Sn5C3 (P-43m) by DFT-PBEsol → density of states within about 0.2 eV of the Fermi level 0.261 states/eV per atom, shear modulus (Hill average) 36.36 GPa, Young's modulus (Hill average) 96.08 GPa, elastic constant C11 128.1 GPa, elastic constant C12 70.37 GPa, elastic constant C44 42.43 GPa
tetragonal ordered Zr<sub>0.5</sub>Ti<sub>0.5</sub>Se<sub>2</sub> (No. 115), at a pressure of 2 GPa by DFT-PBEsol (remark: doubtful) → density of states within about 0.2 eV of the Fermi level 0.137 states/eV per atom
hexagonal MoNbS<sub>4</sub> (No. 187), -1.5% uniaxial strain parallel to [11-20] by GFN1-xTB (tight binding) → density of states within about 0.2 eV of the Fermi level 0.729 states/eV per atom, energy relative to the unstrained cell 1.333 meV/atom, uniaxial stress, positive in tension -1.825 GPa
Cu2ScN2I (I-4m2) by DFT-PBEsol → density of states within about 0.2 eV of the Fermi level 0.323 states/eV per atom
monoclinic ordered W<sub>0.25</sub>Mo<sub>0.75</sub>N (No. 12) by DFT-r2SCAN → density of states within about 0.2 eV of the Fermi level 0.409 states/eV per atom
Ca2PdO3 (Immm), on the lattice of Sr2PdO3 by DFT-PBE (remark: doubtful) → density of states within about 0.2 eV of the Fermi level 0.145 states/eV per atom
AlMn<sub>2</sub>B<sub>2</sub> MAB phase by DFT-PBE → density of states within about 0.2 eV of the Fermi level 0.501 states/eV per atom, spin polarisation near the Fermi level 31.46 %, largest spin moment on one atom 0.392 μB; vs experiment: ordered moment 0.71 μB (for Mn, at 1.6 K, by neutron diffraction)
tetragonal NbBiBa<sub>2</sub>O<sub>6</sub> (No. 123), at a pressure of 2.5 GPa by DFT (LDA) → density of states within about 0.2 eV of the Fermi level 0.135 states/eV per atom
hexagonal W<sub>2</sub>NbC<sub>3</sub> (No. 189), at a pressure of 10 GPa by r2SCAN+rVV10 → density of states within about 0.2 eV of the Fermi level 0.390 states/eV per atom
orthorhombic CuNiCo<sub>2</sub> (No. 25), -2.4% isotropic strain within the (001) plane by DFT-PBEsol → density of states within about 0.2 eV of the Fermi level 1.046 states/eV per atom, mean Fermi velocity 2.521 10⁵ m/s, spin polarisation near the Fermi level -69.25 %, largest spin moment on one atom 1.577 μB, energy relative to the unstrained cell 14.62 meV/atom, mean in-plane stress, positive in tension -9.191 GPa
cubic double perovskite OsCaBa<sub>2</sub>O<sub>6</sub>, at a pressure of 6 GPa by DFT (LDA) → density of states within about 0.2 eV of the Fermi level 0.648 states/eV per atom, spin polarisation near the Fermi level 21.06 %, largest spin moment on one atom 0.421 μB
monoclinic NiCoGeSi (No. 6) by rSCAN → density of states within about 0.2 eV of the Fermi level 0.336 states/eV per atom
hexagonal In<sub>2</sub>SbF (No. 187), at a pressure of 4 GPa by rev-vdW-DF2 (remark: doubtful) → density of states within about 0.2 eV of the Fermi level 0.450 states/eV per atom
MoReS2Se2, sheet by DFT-PBE → density of states within about 0.2 eV of the Fermi level 0.515 states/eV per atom
orthorhombic Al<sub>4</sub>Co<sub>2</sub>MoW (No. 25) by DFT-PBEsol (remark: not the ground state) → density of states within about 0.2 eV of the Fermi level 0.815 states/eV per atom, spin polarisation near the Fermi level 6.26 %, largest spin moment on one atom 0.772 μB
tetragonal Al<sub>3</sub>Co (No. 123), ε<sub>biax</sub> = +2.4% in the (001) plane, all other strains zero by r2SCAN+rVV10 → density of states within about 0.2 eV of the Fermi level 0.447 states/eV per atom, mean Fermi velocity 5.774 10⁵ m/s, energy relative to the unstrained cell 15.11 meV/atom, mean in-plane stress, positive in tension 6.893 GPa